Calculated properties

At the TASK level, In₃Ga₄PAs₆ (Cm) shows a theoretical minimum vertical band gap of 1.078 eV.
At the HSE06 level, Sr₂Zn₂OSe₂F₂ (I4/mmm) (cell parameters taken from Ba₂Zn₂OSe₂F₂) shows a theoretical minimum vertical band gap of 3.264 eV.
At the r²SCAN+SOC level, LuTaS4 (C2/c) (+0.5% uniaxial strain along [001]) shows a theoretical minimum vertical band gap of 0.935 eV.
At the PBEsol level, Mg₂Cd₂HgSe₅ (Imm2) shows a theoretical minimum vertical band gap of 0.903 eV.
According to HSE06, Ba₄CaTe₅ (I4/mmm) (+2.4% biaxial strain in (110), no Poisson relaxation) has a theoretical minimum vertical band gap of 2.345 eV, an energy relative to the unstrained structure of 11.36 meV per atom and an average in-plane normal stress (+ tensile, − compressive) of 1.694 GPa.
At the HSE06+D3(BJ) level, BiSbTe₃ (P2/m) (at 0.5 gigapascals) shows a theoretical minimum vertical band gap of 0.354 eV.
At the BEEF-vdW level, 1T-hafnium(IV) sulfide shows a theoretical minimum vertical band gap of 2.073 eV.
According to PBEsol, MgZn₂SSe₂ (Cmc2₁) has a theoretical minimum vertical band gap of 1.956 eV.
According to HSE06, TlSe-type InGaTe₂ (I4/mcm) has a theoretical minimum vertical band gap of 0.206 eV.
At the HSE06 level, Cs₂TlGaSe₆ (Cm) shows a theoretical minimum vertical band gap of 0.785 eV and a harmonic average of the effective mass of holes over crystal directions of 0.984 m_0.
According to r²SCAN+D3(BJ), BiSb₃Nb₄O₁₆ (P1) has a theoretical minimum vertical band gap of 2.730 eV.
In the lab, Cd0.6Mg0.4Te (alloy, F-43m) shows a band gap of 2.35 eV (film, 5 K). At the HSE06 level, Mg₂Cd₃Te₅ (R3m) ((10-10) biaxial strain, ε = -1%) shows a theoretical minimum vertical band gap of 1.981 eV, an energy relative to the unstrained structure of 1.296 meV per atom and an average in-plane normal stress (+ tensile, − compressive) of -0.602 GPa.
Measurements on unstrained CuBiW2O8 (P1) find a smallest direct gap of 1.95 eV (powder, optical absorption). At the HSE06 level, CuBiW₂O₈ (P1) ((001) biaxial strain, ε = +1%) shows a theoretical minimum vertical band gap of 2.417 eV.
According to DSH, ZnSnCl₆ (R-3) has a theoretical minimum vertical band gap of 4.232 eV.
At the HISS level, TiOs₂Sn (Fm-3m) shows a theoretical minimum vertical band gap of 1.835 eV, a Voigt–Reuss–Hill shear modulus of 163.2 GPa, a Young's modulus (Voigt–Reuss–Hill average) of 410.9 GPa, a second-order elastic constant C11 of 485.1 GPa, a second-order elastic constant C12 of 182.7 GPa and a second-order elastic constant C44 of 171.8 GPa.
At the M11 level, InSb₂O₄Br (P4/mmm) shows a theoretical minimum vertical band gap of 7.153 eV and a median energy of optical excitations of 11.54 eV.
At the HSE06 level, Zn2CdHgS3Se (Amm2) (+2.25% biaxial strain in the (100) plane, other dimensions held) shows a theoretical minimum vertical band gap of 1.358 eV, an energy relative to the unstrained structure of 10.54 meV per atom and an average in-plane normal stress (+ tensile, − compressive) of 3.046 GPa.
At the PBEsol+D3(BJ) level, CaMg₂P₂ (P-3m1) (-3.6% strain along the [0001] axis, no transverse cell relaxation) shows a theoretical minimum vertical band gap of 2.269 eV.
Experimentally, MgAl2S4 (Pnma) has an optical gap of 4.33 eV (at 13 K, by optical absorption, on a single crystal). At the LDA level, magnesium thioaluminate (R-3m) shows a theoretical minimum vertical band gap of 2.059 eV.
According to TPSSh, zircon (ZrSiO₄) ((110) biaxial strain, ε = +2%) has a theoretical minimum vertical band gap of 6.005 eV.
According to GW (G0W0 from r²SCAN), Cs₂LiSbBr₆ (Fm-3m) has a theoretical minimum vertical band gap of 4.392 eV.
At the HSE06 level, tetragonal scheelite bismuth vanadium tetraoxide shows a theoretical minimum vertical band gap of 3.370 eV.
As measured, Si (phase not stated) has a smallest direct gap of 3.4 eV (4.2 K, at Γ point). According to CAM-B3LYP, 2H-elemental silicon has a theoretical minimum vertical band gap of 4.511 eV.
According to HSE06, NaInRuH₆ (P312) has a theoretical minimum vertical band gap of 3.299 eV, a Voigt–Reuss–Hill shear modulus of 18.28 GPa, a Young's modulus (Voigt–Reuss–Hill average) of 48.23 GPa, a second-order elastic constant C11 of 131.0 GPa, a second-order elastic constant C12 of 66.55 GPa and a second-order elastic constant C13 of 12.74 GPa.